TiSn₃S₄Se₄ [Cm], +1.5% uniaxial strain along [100] by GGA-PBEsol → volume 24.1 Å³/atom
MgNb₂O₆ [P4̄2₁m] by MACE-MPA-0 (machine-learned potential) → volume 12.1 Å³/atom; vs lab value: MgNb2O6 (Pbcn): volume 11.31 Å³/atom (diffraction)